{"formula": "InHf4Sn2N3", "sg": "R-3m", "xc": "r2SCAN", "net magnetic moment [μB per atom]": 0.00}
{"formula": "BiHfTaO6", "sg": "P312", "xc": "r2SCAN", "net magnetic moment [μB per atom]": 0.00}
{"formula": "Ac5Sb4F3", "sg": "P-1", "xc": "r2SCAN", "calculated least direct gap [eV]": 0.46}
{"formula": "V3Re4N5", "sg": "P-6m2", "xc": "r2SCAN", "shear modulus [GPa]": 259, "Young's modulus [GPa]": 638}
{"formula": "BaCaSi4O10", "sg": "P4/ncc", "xc": "HSE06", "calculated least direct gap [eV]": 6.01, "calculated band gap with spin-orbit coupling [eV]": 6.01}
{"formula": "TaFeB", "sg": "P-62m", "xc": "r2SCAN", "density [g/cm³]": 12.49, "energy above competing phases [meV/atom]": 32, "cohesive energy [eV/atom]": 6.84, "states at Fermi level [per eV per atom]": 0.39}
{"formula": "Pt2CuIn(111) slab", "sg": "P4/mmm", "xc": "RPBE", "adsorption energy of H by RPBE [eV]": -0.46}
{"formula": "Rb3BiO3(110) slab", "sg": "P2_13", "xc": "r2SCAN", "ionization potential [eV]": 3.88}
{"formula": "Tl2WO6", "sg": "P321", "xc": "r2SCAN+U", "energy above competing phases [meV/atom]": 34}
{"formula": "Li2CdSnTe4", "sg": "Pmn2_1", "case": "interstitial Ag atom", "xc": "r2SCAN+rVV10", "change of the cell's net moment with one Ag atom added [μB]": 0.00}
{"formula": "Er9Zr2Co2Ni6Bi11", "sg": "C2", "xc": "optB88-vdW", "remark": "4f levels left out", "calculated band gap [eV]": 0.00}
{"formula": "Pt6Cu2Zn", "sg": "P-31m", "xc": "r2SCAN", "density [g/cm³]": 17.54, "energy above competing phases [meV/atom]": 25, "cohesive energy [eV/atom]": 5.05, "states at Fermi level [per eV per atom]": 0.70}
{"formula": "Cd2Ga2S5", "sg": "C2", "xc": "r2SCAN", "volume [Å³ per atom]": 23.5}
{"formula": "CaCu2O4", "sg": "Ccce", "xc": "r2SCAN", "density [g/cm³]": 4.35, "energy above competing phases [meV/atom]": 82, "cohesive energy [eV/atom]": 4.45}
{"formula": "Gd17BiO27", "sg": "P3", "xc": "r2SCAN", "shear modulus [GPa]": 53, "Young's modulus [GPa]": 140}
{"formula": "Pt2Ti13N12", "sg": "I4/mmm", "xc": "r2SCAN", "volume [Å³ per atom]": 10.5}
{"formula": "PtZn3", "sg": "Pmmn", "xc": "r2SCAN", "volume [Å³ per atom]": 14.0}
{"formula": "LaSc3Se6(20-1) slab", "sg": "P2_1/m", "xc": "r2SCAN", "surface energy [J/m²]": 0.53}
{"formula": "Mg2SiO4", "sg": "R-3", "xc": "r2SCAN", "density [g/cm³]": 2.68, "cohesive energy [eV/atom]": 5.81, "experimental value": "Mg2SiO4 (phase not stated): density 3.21 g/cm³ (orthorhombic)"}
{"formula": "LiCaCd(BF4)F4", "sg": "I-4m2", "xc": "a hybrid's calculation of manganese's light (HSE06 ΔSCF on r2SCAN+U's structure, scaled to measurement)", "energy of Mn²⁺'s emission [eV]": 2.16}
{"formula": "half-Heusler NbIrGe", "xc": "HSE06", "net magnetic moment [μB per atom]": 0.00}
{"formula": "Sc2Be15Si2", "sg": "R-3m", "case": "element: Si", "xc": "r2SCAN", "surface energy of the lowest termination of the easiest face [J/m²]": 1.28, "work function of the lowest termination of the easiest face [eV]": 3.99, "share of Si in the easiest face as seen from above [%]": 43}
{"formula": "CuReO4", "sg": "P2/c", "xc": "r2SCAN+U+rVV10", "formation energy [eV per atom]": -1.50}
{"formula": "CsSnTe2", "sg": "C2/m", "xc": "r2SCAN+rVV10", "remark": "with most of the surface rearranged", "mean surface energy of the equilibrium shape [J/m²]": 0.21, "share of the equilibrium shape on its main form of face [%]": 42, "flatness of the equilibrium shape": 1.07, "elongation of the equilibrium shape": 1.17, "sphericity of the equilibrium shape": 0.90, "formation energy of a 5 nm particle [eV per atom]": -0.629}
{"formula": "Na2ZrO3", "sg": "C2/m", "xc": "the study of doping limits (r2SCAN, against HSE06's band edges)", "n-type doping limit below the conduction-band bottom [eV]": 0.57}
{"formula": "PdAg7", "sg": "Fm-3m", "case": "(111) surface", "xc": "r2SCAN", "remark": "on the PdAg3 side of (111), next to Ag and Pd", "energy of H2's fragments side by side in r2SCAN [eV]": -0.40}
{"formula": "CsHf11Bi3", "sg": "P-3m1", "xc": "r2SCAN+rVV10", "volume [Å³ per atom]": 26.5}
{"formula": "Ba2Bi2O5", "sg": "P2_1/c", "xc": "HSE06", "calculated band gap [eV]": 2.81}
{"formula": "PbLu4Bi7Te18", "sg": "P-3m1", "xc": "r2SCAN+rVV10", "bulk modulus [GPa]": 30}
{"formula": "Na2TaW5N8(0001) slab", "sg": "P-6m2", "case": "slab: large", "xc": "RPBE", "adsorption energy of O by RPBE [eV]": -0.04}
{"formula": "Ba3Sb2O8", "sg": "R-3m", "xc": "r2SCAN", "shear modulus [GPa]": 30, "Young's modulus [GPa]": 79}
{"formula": "MgHfNb7C6As4", "sg": "Pm", "xc": "r2SCAN", "density [g/cm³]": 7.29, "energy above competing phases [meV/atom]": 115, "cohesive energy [eV/atom]": 6.43, "states at Fermi level [per eV per atom]": 0.46}